First-principles data

r2SCAN run on ordered Ni2Ge0.75Si0.25 in Pmm2, No. 25, +0.75% uniaxial strain along [010] finished: computed band-gap energy = 0.00 eV
GW (G0W0@PBE) run on α-quartz BeF2 in P3121, +1.5% biaxial strain in the (0001) plane finished: computed band-gap energy = 12.90 eV
PBE0 run on Ge5Sn3 in P3m1, -2.4% uniaxial strain along [0001] (remark: doubtful: the step to a band edge, which was taken from another method's bands, may not hold here) finished: computed band-gap energy = 0.20 eV
PBE run on ordered Sn0.5Ge0.5 in Imm2, No. 44, +2% biaxial strain in the (010) plane, other dimensions held finished: computed band-gap energy = 0.00 eV
r2SCAN run on trigonal Te in P3121, -1.5% uniaxial strain along [11-20] finished: computed band-gap energy = 0.47 eV; vs experimental value: unstrained Te (hexagonal, P3121): band gap = 0.34 eV
GW (G0W0@PBE) run on Na2SrSnO4 in P-6m2, No. 187 finished: computed band-gap energy = 1.86 eV
LDA run on MgZn2O3 in P3m1, No. 156, -0.75% biaxial strain in the (0001) plane finished: computed band-gap energy = 1.18 eV; vs experimental value: MgZn2O3 (alloy, P63mc): band gap = 3.99 eV (film, optical transmission)
rev-vdW-DF2 run on GeBi3SbS7 in P3m1, No. 156 finished: computed band-gap energy = 0.52 eV
vdW-DF-cx run on ordered Sn0.625Ge0.375O in P4mm, No. 99, P4mm order with 17% unlike pairs finished: computed band-gap energy = 0.50 eV
HSE06@PBE run on HfO2 in Pca21 finished: computed band-gap energy = 6.30 eV; vs experimental value: HfO2 (phase not stated): band gap = 5.5 eV (approximate)
HSE06 run on W3ReSe8 in P-6m2, No. 187 finished: computed band-gap energy = 0.00 eV
HSE06@PBE run on Rb2MgZnH6 in Fm-3m, No. 225 finished: computed band-gap energy = 1.32 eV
HSEsol run on MnMoN2 in P-6m2, No. 187 finished: computed band-gap energy = 0.00 eV
HSE06 run on HfZrSi4N8 in Pm, No. 6 finished: computed band-gap energy = 3.37 eV
PBE0@PBE run on InGa2N3 in Cm, No. 8, +2% biaxial strain in the (100) plane, other dimensions held finished: computed band-gap energy = 1.90 eV
RPBE+D3 run on ordered Cd0.75Hg0.25S in P-43m, No. 215, on the lattice of Cd3HgSe4 finished: computed band-gap energy = 0.54 eV
PW91 run on fcc elemental tin, +2.4% uniaxial strain along [111], other dimensions held finished: computed band-gap energy = 0.00 eV; vs experimental value: unstrained Sn (Fd-3m): band gap = 0 eV (at an unstated temperature)
PBE run on CaHfPd7Hg3 in Pm, No. 6, on the lattice of CaHfCu7Hg3 finished: computed band-gap energy = 0.00 eV
HSE06@PBE run on CuPt-ordered Ga0.5Al0.5As finished: computed band-gap energy = 1.37 eV
PW91 run on MgPdF4 in Cmmm, No. 65 finished: computed band-gap energy = 0.00 eV
r2SCAN run on HfZrGe2O8 in I-4, No. 82, -2% biaxial strain in the (001) plane finished: computed band-gap energy = 4.87 eV
PBEsol run on ordered W0.75Mo0.25O3 in P4, No. 75, -2% uniaxial strain along [001] finished: computed band-gap energy = 0.59 eV
r2SCAN run on Li2CuCl3 in P-3m1, at 6 GPa finished: computed band-gap energy = 3.60 eV
PBE0 run on Sn2CSi5 in Cmm2, at 3 GPa (remark: doubtful: the k-points may have missed a band edge, or a crossing of bands) finished: computed band-gap energy = 0.43 eV